First-principles data

formula  symmetry  system  theory  remark  result  experiment
IrCa4O6  R-3c, #167  In dopant on a Ca site (8-fold site), 1 in 16  HSE06  -  calculated widest band gap in the vicinity of the Fermi level 1.639 eV; calculated energy separation between the highest filled and lowest empty states 0.248 eV; total spin moment m_s of the cell 3 μB; max. atomic spin moment m_s 0.560 μB  -
chalcopyrite silver gallium telluride  -  Na dopant on an Ag site, 1 in 8  r²SCANh  -  calculated widest band gap in the vicinity of the Fermi level 1.390 eV; calculated energy separation between the highest filled and lowest empty states 1.390 eV  undoped AgGaTe2 (I-42d): band gap 1.32 eV
Ti3Ca2O8  C2/m, #12  Sc dopant on a Ca site, 1 in 8  HSE06  -  calculated widest band gap in the vicinity of the Fermi level 4.219 eV; calculated energy separation between the highest filled and lowest empty states 0.000 eV  -
CdSrSbBr  R-3m, #166  -  HSE06+D3(BJ)  -  calculated widest band gap in the vicinity of the Fermi level 1.006 eV; calculated energy separation between the highest filled and lowest empty states 1.006 eV  -
Bi2O2Se  I4/mmm  Ga substituting for Bi, 10% Ga  r2SCAN  -  calculated widest band gap in the vicinity of the Fermi level 0.958 eV; calculated energy separation between the highest filled and lowest empty states 0.958 eV  -
scheelite scandium vanadate  -  Na dopant on a Sc site, 1 in 4  HSE12  doubtful  calculated widest band gap in the vicinity of the Fermi level 1.994 eV  undoped ScVO4 (I41/amd): optical gap 3.49 eV (77 K, lowest band of the luminescence excitation spectrum)
barium chromate (BaCrO4)  Pnma, #62  vanadium dopant on a Cr site, 1 in 8  r2SCAN  doubtful  calculated widest band gap in the vicinity of the Fermi level 2.193 eV  undoped BaCrO4 (Pnma): band gap 2.63 eV
ordered Mg0.2Hg0.4Zn0.4S  R3m, #160  -  r²SCAN0  -  calculated widest band gap in the vicinity of the Fermi level 2.606 eV; calculated energy separation between the highest filled and lowest empty states 2.606 eV  -
CsSrF3  P4/mbm  neutral Cs interstitial, 30-atom cell  HSE06  -  calculated widest band gap in the vicinity of the Fermi level 7.507 eV; calculated energy separation between the highest filled and lowest empty states 0.000 eV  -
Ba2MgGe2O7  P-421m  Sn substituting for Ge, 1 in 4  PBE0  -  calculated widest band gap in the vicinity of the Fermi level 5.748 eV; calculated energy separation between the highest filled and lowest empty states 5.748 eV  -
CdI2-type silicon disulfide  P-3m1, #164  Ge dopant on a Si site, 1 in 9  r²SCAN+D3(BJ)-ATM+SOC  -  calculated widest band gap in the vicinity of the Fermi level 1.518 eV; calculated energy separation between the highest filled and lowest empty states 1.518 eV  -
Ni4Ti3As4  I-42m, #121  Sn dopant on an As site (site 2 of 2), 1 in 12  HSE06  doubtful: the run may have ended in a false, metastable or unconverged electronic or spin state  calculated widest band gap in the vicinity of the Fermi level 0.552 eV; calculated energy separation between the highest filled and lowest empty states 0.000 eV; total spin moment m_s of the cell 0.500 μB; max. atomic spin moment m_s 0.094 μB  -
ordered AlAs0.75Sb0.25  I2_12_12_1, #24  Ge dopant on a Sb site, 1 in 4  PBEsol  -  calculated widest band gap in the vicinity of the Fermi level 0.987 eV; calculated energy separation between the highest filled and lowest empty states 0.000 eV  -
antiferrodistortive STO  -  N dopant on an O site (6-fold site), 1 in 24  r²SCAN+D3(BJ)  -  calculated widest band gap in the vicinity of the Fermi level 1.643 eV; calculated energy separation between the highest filled and lowest empty states 0.000 eV  undoped SrTiO3 (I4/mcm): band gap 3.2 eV (single crystal, 4.2 K, spectroscopic ellipsometry)
FrSnTe3  P-1  In substituting for Sn, 1 in 6  HSE06  -  calculated widest band gap in the vicinity of the Fermi level 0.806 eV; calculated energy separation between the highest filled and lowest empty states 0.000 eV  -
TiSiC2  R3m, #160  -  DD-RSH-CAM  -  calculated widest band gap in the vicinity of the Fermi level 1.528 eV; calculated energy separation between the highest filled and lowest empty states 1.528 eV  -